Crystal  Space group  System  Method  Average volume per atom [Å3/atom]  observed
hcp elemental lead  P63/mmc  -  MEAM (force field)  30.3  volume = 29.31 Å³/atom (diffraction)
tantalum(V) oxide  Cmmm  under biaxial strain of +2.25% in the (001) plane  DFT (PBE)  14.8  unstrained Ta2O5 (Pmmm): volume = 12.73 Å³/atom (diffraction)
BaSrSi4  I-4m2  -1.5% biaxial strain in the (001) plane  DFT (PBEsol)  22.9  -
MgCdZn2O4  Amm2  under biaxial strain of -2.4% in the (001) plane  DFT (PBE)  13.7  -